ordered Ba₀.₂₅Ca₀.₇₅S (space group P4/mmm)
functional: PBEsol
lowest optical-branch frequency at the BZ center (negative for an imaginary mode): 59.60 cm⁻¹

D8m pentatungsten trisilicide, +1.6% biaxial strain in the (110) plane, other dimensions held
functional: MS-B86bl
electronic density of states near the Fermi level (within about 0.4 eV): 0.594 states/eV per atom

carbon dioxide-III, +2.25% biaxial strain in the (010) plane
functional: PBEsol+D3
volume per atom: 13.4 Å³/atom
observed: unstrained CO2 (Pa-3): volume = 14.82 Å³/atom (150 K, diffraction)

C2H6Cl5TaS (space group Cmc21)
functional: LDA
remark: doubtful: it includes the strain energy of another functional's geometry
formation energy from the elements: -0.79 eV atom⁻¹

CrMg6 (space group Fm-3m)
functional: HSE06
remark: not the ground state
volume per atom: 23.8 Å³/atom

Ti₃Co₂Cu₂ (space group I4/mmm), at 3 GPa
functional: AM05
total magnetic moment per atom: 0.06 Bohr magnetons per atom

Ta2Au3 (space group I4/mmm)
functional: r²SCAN
unit-cell parameter a: 2.910 Å
unit-cell edge length c: 20.55 Å
density: 18.18 g/cm3
average nearest-neighbor distance: 2.873 Å
d_min(Au–first shell): 2.864 Å
maximum first-shell bond length around gold: 3.000 Å

VSn₂Pt₂S₁₀ (space group P3̄m1)
functional: rev-vdW-DF2
total magnetic moment per atom: 0.07 Bohr magnetons per atom

AgZnGaS3 (space group Cm)
functional: r²SCANh
calculated minimum direct band gap: 1.912 eV

Sc₂Si₄O₁₁ (space group P1̄)
functional: GW (G₀W₀@HSE06)
calculated electronic band gap: 7.70 eV

CaLa₂RhO₆ (space group R3̄), -2.25% biaxial strain in the (0001) plane
functional: OFR2
total magnetic moment per atom: 0.10 Bohr magnetons per atom

TaPd (space group P4/nmm)
functional: HSE06
electronic density of states near the Fermi level (within about 0.2 eV): 0.354 states/eV per atom
avg. Fermi velocity vF: 6.715 10⁵ m/s

CFN (space group I4mm)
functional: RPA@r²SCAN
formation energy from the elements: -0.02 eV atom⁻¹

MoRuCo₄ (space group F4̄3m)
functional: PBEsol
volume per atom: 11.6 Å³/atom

Ce₃Ni₂B₂N₃ (space group I4/mmm)
functional: HSE06
electronic density of states near the Fermi level (within about 0.2 eV): 0.542 states/eV per atom

NiTiPt (space group Imma), at 4.5 GPa
functional: LDA
electronic density of states near the Fermi level (within about 0.2 eV): 0.578 states/eV per atom

MnCr2SiSe6 (space group R3)
functional: MACE-MPA-0 (machine-learned potential)
VRH shear modulus G: 34.02 GPa
VRH-averaged elastic modulus E: 86.61 GPa
elastic stiffness c11: 116.9 GPa
elastic stiffness c12: 44.73 GPa
elastic stiffness c13: 42.03 GPa
elastic stiffness c33: 86.85 GPa

La2AgAuIn4 (space group Amm2)
functional: PBEsol
bulk modulus K: 74 GPa

TaTi₃SiC₂ (space group Cmcm)
functional: PET-MAD-S 1.6 (machine-learned potential)
bulk modulus K: 189 GPa

C₈H₉ClN₂O₃ (space group P1̄)
functional: HSE06+D3
remark: doubtful
mh* (harmonic average over directions): 4.236 m₀

Sr₃Fe₂O₄Br₂ (space group I4/mmm)
functional: PBEsol
electronic density of states near the Fermi level (within about 0.4 eV): 0.378 states/eV per atom
DOS spin polarization near EF: -68.68 %
VRH shear modulus G: 30.47 GPa
VRH-averaged elastic modulus E: 71.84 GPa
elastic stiffness c11: 144.4 GPa
elastic stiffness c12: 50.49 GPa

antimony (space group R3̄m)
functional: MGGAC
electronic density of states near the Fermi level (within about 0.2 eV): 0.153 states/eV per atom

CrNb₂CN₂ (space group I4/mmm)
functional: r²SCAN
electronic density of states near the Fermi level (within about 0.2 eV): 0.386 states/eV per atom
DOS spin polarization near EF: 22.19 %
maximum spin magnetic moment on a single atom: 2.607 μB

Pb₇Bi₂ (space group P3̄1m), -0.8% biaxial strain in the (0001) plane
functional: PBEsol
remark: doubtful: the k-mesh, or the interpolation on it, may be too coarse
electronic density of states near the Fermi level (within about 0.2 eV): 0.622 states/eV per atom
elastic strain energy: 1.232 meV per atom
direction-averaged in-plane stress σip (positive for tension): -0.642 GPa

strontium gallate (space group Pnma)
functional: HSE06
calculated minimum direct band gap: 4.642 eV

SrCu2SiS4 (space group I-42m)
functional: LDA
formation energy from the elements: -1.01 eV atom⁻¹

PbZn₄S₅ (space group I4/mmm)
functional: PBEsol
formation energy from the elements: -0.43 eV atom⁻¹

MgLaNi2In2 (space group P-3m1)
functional: vdW-DF-cx
electronic density of states near the Fermi level (within about 0.2 eV): 0.795 states/eV per atom

Zr8Co3Cu (space group C222), +1% biaxial strain in the (010) plane
functional: EAM (force field)
elastic strain energy: 2.201 meV per atom
direction-averaged in-plane stress σip (positive for tension): 1.893 GPa

SrAsF (space group Cmcm)
functional: PBEsol
remark: without LO-TO splitting
highest Γ-point phonon frequency: 290 cm⁻¹

In₂N (space group P6₃mc)
functional: PBEsol
formation energy from the elements: 0.22 eV atom⁻¹

CoPtAuAgSn4 (space group Cm)
functional: HISS
electronic density of states near the Fermi level (within about 0.2 eV): 0.340 states/eV per atom